HSE06+D3(BJ) gives a Br substitutional on Te in 1T-silicon ditelluride (site fraction 1/18) (remark: doubtful: it includes the strain energy of another functional's geometry) a substitutional energy of -1.12 eV. hybrid DFT (HSE06) gives the (100) surface plane of MoSn5 (I4/mcm, tetragonal) (t_film = 7.1 Å) (remark: doubtful) a D(E) averaged from about 0.2 eV below to about 0.2 eV above EF of 0.384 states/eV per atom. TM gives Si substituting for N in Cu3N (Pm-3m) (11.1% Si) (remark: doubtful: the moment doesn't fit the electron count, so bands are partly filled on this k-mesh) a theoretical gap between the highest occupied and lowest unoccupied levels of 0.000 eV. r2SCAN+rVV10 predicts that a Sn substitutional on Zr in CdI2-type zirconium(IV) telluride (site fraction 1/9) has a length of lattice vector a of 4.020 Å, a unit-cell parameter c of 6.731 Å, a ⟨d⟩ from the doped site to its 6 NNs of 2.966 Å and a volume change per atom of 1.639 %. DFT (r2SCAN) predicts that Ga3In2P5 (C2, monoclinic) has a ΔEf of -0.45 eV atom⁻¹. DD-PBE0 gives Mg3BN3 (P4/mmm) a theoretical widest gap in the density of states around EF of 1.711 eV and a theoretical gap between the highest occupied and lowest unoccupied levels of 1.711 eV. r2SCAN+rVV10 predicts that the neutral Al vacancy (site 1 of 8) in Al8As3P2Sb3 (Cm, monoclinic) (relative to the pure elements, supercell of 32 atoms) has a defect formation energy of 3.13 eV. BEEF-vdW predicts that Y substituting for V in D022 VAl3 (I4/mmm) (1 in 9) has a D(E) averaged from about 0.4 eV below to about 0.4 eV above EF of 0.336 states/eV per atom. DFT-PBEsol predicts that TiZn3 (P63/mmc) has an atomic volume of 14.2 Å^3/atom. When TiZn3 (Pm-3m) is measured, the volume is 15.20 Å³/atom (diffraction). PET-OMat-S (machine-learned potential) gives CoTeY3 (P2_1/m, monoclinic) an atomic volume of 25.9 Å^3/atom. hybrid DFT (HSE06) predicts that the (001) surface of MgScZr (P4/nmm) (13.4 Å film) has a D(E) averaged from about 0.2 eV below to about 0.2 eV above EF of 1.037 states/eV per atom. DFT-PBEsol predicts that Re substituting for Pt in Pt2Si (I4/mmm) (1 in 16) has a D(E) averaged from about 0.4 eV below to about 0.4 eV above EF of 0.269 states/eV per atom. GAM predicts that NbPtS2SeTe (P1, triclinic) (remark: doubtful: it includes the strain energy of another functional's geometry) has a ΔEf of -0.18 eV atom⁻¹. hybrid DFT (HSE06) gives the (100) surface of RbCa2Cl5 (Immm) (4.2 Å film) an E_vac − E_CBM of 1.64 eV. DFT (LDA) gives Cl2CrO2Tl (Pmm2, orthorhombic) a maximum local spin moment of 3.039 μ_B. DFT (r2SCAN) gives GaInLa (P-62m, hexagonal) a ΔEf of -0.67 eV atom⁻¹.